According to DFT-PBEsol, cubic Ni2AlSi (Fm-3m, No. 225) has a mean atomic volume of 11.2 Å³/atom.
At the CHGNet 0.3.0 (machine-learned potential) level, tetragonal Pt2AuHg3 (P4/mmm, No. 123) (3 GPa) shows a mean atomic volume of 18.6 Å³/atom.
According to PET-OMat-S (machine-learned potential), trigonal Ti6N (P-31m, No. 162) (under biaxial strain of +1% in the (0001) plane) has a mean atomic volume of 15.7 Å³/atom.
At the optB88-vdW level, monoclinic In2AlBi3 (Cm, No. 8) shows a mean atomic volume of 29.6 Å³/atom.
At the SevenNet-l3i5 (machine-learned potential) level, monoclinic Na2CdSiSeTe3 (Cm, No. 8) shows a mean atomic volume of 32.1 Å³/atom.
According to DFT-PBEsol, orthorhombic TaW2MoN4 (Amm2, No. 38) has a mean atomic volume of 10.2 Å³/atom.
According to DFT-r2SCAN, hexagonal Nb4InC2P (P-6m2, No. 187) has a mean atomic volume of 14.8 Å³/atom.
At the Stillinger-Weber (force field) level, rhombohedral Zn5S2SeTe2 (R3m, No. 160) (uniaxial strain ε = +1% along [1-100]) shows a mean atomic volume of 24.0 Å³/atom.
At the DFT-HSE06 level, tetragonal CaZrIr2Al (I-4m2, No. 119) shows a mean atomic volume of 20.1 Å³/atom.
At the DFT-r2SCAN level, orthorhombic Ga2BP3 (Imm2, No. 44) shows a mean atomic volume of 17.1 Å³/atom.
According to DFT-r2SCAN, trigonal ordered Sn0.5Ge0.5 (P-3m1, No. 164) (4 GPa) has a mean atomic volume of 27.1 Å³/atom.
According to DFT-PBEsol, cubic Ti6ZnGa (Pm-3, No. 200) has a mean atomic volume of 15.6 Å³/atom.
According to GAM, L10 TiIr has a mean atomic volume of 14.9 Å³/atom. In experiments on it, the volume is 15.21 Å³/atom (diffraction).
At the GFN1-xTB (tight binding) level, orthorhombic ordered Ge0.75Si0.25 (Pmma, No. 51) shows a mean atomic volume of 23.7 Å³/atom.
According to DFT-PBEsol, orthorhombic La2RuC (Immm, No. 71) has a mean atomic volume of 25.6 Å³/atom.
At the DFT-PBEsol level, orthorhombic MgCd2SeTe2 (Imm2, No. 44) shows a mean atomic volume of 31.5 Å³/atom.
According to r²SCAN+D3(BJ)-ATM, rhombohedral AuAgCl6 (R-3, No. 148) (under biaxial strain of -0.5% in the (0001) plane) has a mean atomic volume of 23.5 Å³/atom.
At the PET-MAD-S 1.6 (machine-learned potential) level, rhombohedral GaAsO3 (R3m, No. 160) shows a mean atomic volume of 12.5 Å³/atom.
According to GAM, Be2GeTiP4 (I-4) has a mean atomic volume of 18.3 Å³/atom.
According to mBEEF, rhombohedral MgLu2HfO6 (R3, No. 146) has a mean atomic volume of 12.4 Å³/atom.
At the DFT-HSE06 level, cubic perovskite BaMoO3 (uniaxial strain ε = -1% along [001]) shows a mean atomic volume of 12.9 Å³/atom.
At the HISS level, tetragonal NaAlO2 (I-42d, No. 122) shows a mean atomic volume of 12.1 Å³/atom.
At the DFT-r2SCAN level, Ca3Al4Zn2 (P-62m) shows a mean atomic volume of 21.6 Å³/atom.
At the DFT (LDA) level, WMoPt2 (I4/mmm) shows a mean atomic volume of 14.7 Å³/atom.
At the DFT-PBEsol level, Sn3As4 (P-43m) shows a mean atomic volume of 27.0 Å³/atom.
At the r²SCAN-L level, tetragonal Ni2P (I4/mcm, No. 140) (8 GPa) (remark: doubtful: it relaxed to a cell whose proportions differ from the given one's by over 8%) shows a mean atomic volume of 11.2 Å³/atom. In the lab, Ni2P (P-62m) at ambient pressure shows a volume of 11.17 Å³/atom (diffraction).
According to SCAN+rVV10, monoclinic Y6AlGaSe4 (C2/m, No. 12) (under biaxial strain of +1.5% in the (001) plane) has a mean atomic volume of 24.9 Å³/atom.
According to DFT-PBEsol, rhombohedral LaCuO3 (R-3c, No. 167) (uniaxial strain ε = +2.4% along [0001]) has a mean atomic volume of 11.4 Å³/atom. As measured, unstrained LaCuO3 (R-3c) has a volume of 11.54 Å³/atom (diffraction).
According to vdW-DF2, cubic ordered CdSe0.75S0.25 (P-43m, No. 215) has a mean atomic volume of 31.2 Å³/atom.
According to DFT-r2SCAN, tetragonal Cd3Pt4Ag (I4/mmm, No. 139) has a mean atomic volume of 16.8 Å³/atom.
According to DFT-HSE06, Cu3SbS4 (P-43m) (+2.4% uniaxial strain along [111]) has a mean atomic volume of 19.9 Å³/atom. In experiments on unstrained Cu3SbS4 (I-42m), the volume is 19.55 Å³/atom (diffraction).
At the PET-MAD-S 1.6 (machine-learned potential) level, monoclinic RhPt5 (C2/m, No. 12) shows a mean atomic volume of 15.1 Å³/atom.